HSE06 predicts that PrScO3 (Pnma) has a volume of 13 Å³ per atom. Experiment gives PrScO3 (Pnma) a volume of 13.01 Å³/atom (298 K, diffraction).

r2SCAN predicts that Mg₃Au₂In (P3̄m1, No. 164) has a bulk modulus of 77 GPa.

r2SCAN predicts that the (111) surface of Sr2Al2Si3 (C2/m) has a work function of 3.2 eV.

r2SCAN predicts that the SrAg₄Cd(202̄1) surface (P6̄m2, No. 187) has a surface energy of 0.8 J/m².

isotropic Eliashberg theory in r²SCAN gives MnP-type platinum monogermanide (Pnma, No. 62) a superconducting temperature by isotropic Eliashberg theory in r2SCAN of 0.0 K. In the lab, it shows a superconducting temperature of 0.4 K.

MPB, on r²SCAN with the gap of HSE06 predicts that PbSiO₄ (P3₁21, No. 152) has a shortest wavelength at which a waveguide's dispersion is anomalous of 860 nm.

r2SCAN gives CaCu2O4 (I41/a) a lattice thermal conductivity in its best direction at 300 K by the Boltzmann equation in r2SCAN of 20.00 W/(m K).

HSE06 gives In2GeSe (I-42d) a computed least direct gap of 0.49 eV and a computed band gap with spin-orbit coupling of 0.39 eV.